At the PET-OMat-S (machine-learned potential) level, Al replacing W (Al$_\text{W}$) in Mo$_2$WS$_5$Se (P3m1) (1 in every 4 substituted) (remark: doubtful: it includes the strain energy of another functional's geometry) shows an energy of substitution of 2.33 eV. At the PET-OMAD-S (machine-learned potential) level, Sn$_2$Si$_2$GeC$_3$ (R3m) shows a volume per atom of 15.5 Å^3/atom. According to r2SCAN, the AuIn$_4$ (110) surface (Ccce) (5.6 Å thick film) has a γ$_{surf}$ of 0.51 J/m^2. At the LDA level, AuCuBi (P4/nmm) shows a calculated electronic band gap of 0.00 eV. At the PBE level, W$_6$Cr$_7$ (R$\bar{3}$m) shows a bulk modulus B of 283 GPa. According to LAK, Ti2TaPd3Si2Ge (Pm) (remark: doubtful: it includes the strain energy of another functional's geometry) has an enthalpy of mixing ΔH$_{mix}$ from the Amm2 end members Ti$_2$TaPd$_3$Ge$_3$ and Ti$_2$TaPd$_3$Si$_3$ of -0.074 meV per atom. At the WC level, Li$_4$Mg$_2$AuGa (R3m) (remark: doubtful: it includes the strain energy of another functional's geometry) shows a formation energy of -0.34 eV/atom. At the PBEsol level, the VW$_3$ (010) surface (Cmmm) (8.9 Å thick film) shows an E$_{vac}$ − E$_F$ of 4.88 eV. According to r2SCAN, a (010) surface slab of Th$_2$SiGe (about 12 Å thick, orientation given in the ordered crystal's axes, with lutetium in place of the outermost thorium) has a DOS near E$_F$ (about ±0.2 eV) of 0.710 states/eV per atom. According to rigid-ion Morse (force field), Sc2SiGeO7 (Cm) has a polycrystalline shear wave velocity of 4.323 km/s and a θ$_D$ from the mean sound velocity of 626.5 K. At the PET-OMAD-S (machine-learned potential) level, the Li$_2$AgSn (110) surface (F$\bar{4}$3m) (7.0 Å thick film) shows a γ$_{surf}$ of 0.71 J/m^2. At the PBEsol level, the ZrGa2-type TiAl$_2$ (100) surface (9.8 Å thick film) shows a γ$_{surf}$ of 1.92 J/m^2. According to PBE, N replacing C (N$_\text{C}$) (next to 3 Cr and 3 Mo) in TaCrMoC$_3$ (P3m1) ((0001)-oriented, in-plane biaxial strain of +1%, 1 of 12 sites doped) has a unit-cell parameter a of 3.124 Å, a cell length c of 7.323 Å, an average distance from the dopant site to its 6 nearest neighbors of 2.226 Å and a ΔV/V (per-atom volumes) of 0.590 %. At the PBE level, the B3 TiC (110) surface (8.4 Å thick film) shows a mean nearest-neighbour distance of 1.998 Å, a slab thickness between the outermost nuclei of 6.554 Å and a closest atom–atom distance of 1.979 Å. According to PBEsol, the tetragonal SrHfO$_3$ (100) surface (I4/mcm) (11.6 Å thick film) has an ionization energy of 5.76 eV. At the PBE+D3(BJ) level, a sheet of WVS4 (C2/m) (2 layers) shows an E$_{vac}$ − E$_F$ of 5.88 eV. According to Stillinger-Weber (force field), Cd$_2$Zn$_6$SeS$_5$Te$_2$ (Cmm2) has a bulk modulus B of 80 GPa. At the PET-OMat-S (machine-learned potential) level, Cu$_3$AgIn$_3$Sn (Pmm2) shows a formation energy of 0.03 eV/atom. As measured, bulk Hf2SSe3 (alloy, P-3m1) has a band gap of 1.35 eV (300 K, optical absorption edge). According to HSE06@PBE, a sheet of Hf2SSe3 (P-3m1) (1 layer) has a calculated smallest direct gap of 1.500 eV. At the HSEsol level, a 2D sheet of HfPtSSe$_3$ (Pm) (2-layer stack) shows a calculated smallest direct gap of 1.262 eV. At the r2SCAN level, the (101) surface of PtS (P42/mmc) (18.1 Å film) shows an electron affinity (EA) of 4.95 eV. According to PBE+D3, the 4H-Cu (0001) surface (4.2 Å thick film) has a DOS near E$_F$ (about ±0.2 eV) of 0.358 states/eV per atom. As measured, VO2 (phase not stated) has a band gap of 0.6 eV (approximate value). At the HSE03 level, VO$_2$(R) shows a calculated electronic band gap of 0.00 eV. At the PET-MAD-S 1.6+D3(BJ) (machine-learned potential) level, a 2D sheet of Sn$_3$S$_5$Se (Cm) (2-layer stack) shows a cleaving energy of 0.31 J/m^2.